Computed values

Calculations on a (0001) slab of rhombohedral Hf4MoC3N2 (R-3m) with RPBE yield an energy of CH4's fragments side by side in RPBE of -0.92 eV.
Calculations on orthorhombic NbIrGe (Pnma) with r²SCAN yield a volume of 15.6 Å³ per atom. When it is measured, the volume is 15.52 Å³/atom (diffraction).
With GGA-PBE, we obtain for a (10-11) slab of hexagonal close-packed osmium a work function of 5.24 eV. When Os (hcp, P63/mmc) is measured, the work function is 5.93 eV.
Calculations on the (001) surface of CrB-type NbB (Cmcm) with GGA-PBE yield a surface energy of 3.21 J/m².
Calculations on fluorite CdF2 (Fm-3m) with HSE yield a computed least direct gap of 5.80 eV and a computed band gap with spin-orbit coupling of 5.20 eV. Measurements on it find a smallest direct gap of 8.4 eV and a band gap of 8.0 eV (approximate value).
Calculations on Pt2Ag4Au3 (P-3m1) with r2SCAN+rVV10 yield a volume of 16.5 Å³ per atom.
Calculations on CaAl12Si4O27 (P-3) with r²SCAN yield a formation energy of -3.23 eV per atom.
Calculations on interstitial H in LuOsB4 (Cmmm) with r²SCAN yield a binding energy of one added H atom of -1.31 eV, a volume that one added H atom takes up of 2.7 Å³ and a change of the cell's net moment with one H atom added of 0.00 μB.
Calculations on a (100) slab of cubic CeTh3 (Pm-3m) with GGA-PBE yield a surface energy of 1.14 J/m².
Calculations on interstitial H in monoclinic NaGe2N3 (Cc) with the study of a defect (r2SCAN, against HSE06's band edges) yield a defect's formation energy in mid-gap, under the growth that favours it of 0.37 eV.
With HSE, we obtain for CdZnTe2 (I-42d) a computed band gap of 1.81 eV.
With r2SCAN+rVV10, we obtain for Na3LuBr6 (P21/c) a net magnetic moment of 0.00 μB per atom.
With VASP (PBEsol with hybrid band edges), we obtain for GaSe with 10^17.45 cadmium dopant atoms per cubic centimetre, synthesized at 750 °C with the anion share set to 1 a log10 of the holes per cm³ of 16.45, a log10 of the compensating charge per cm³ of 16.71, a log10 of the solubility per cm³ of 17.33 and a supersaturation of 0.0453 eV.
Calculations on rhombohedral Lu2MgSe4 (R-3m) with r²SCAN yield a net magnetic moment of 0.00 μB per atom.
Calculations on TlSnF3 (R3c) with HSE yield a computed band gap of 3.89 eV.
Calculations on cubic KNaMg2H6 (Fm-3m) with r²SCAN yield a computed least direct gap of 3.84 eV.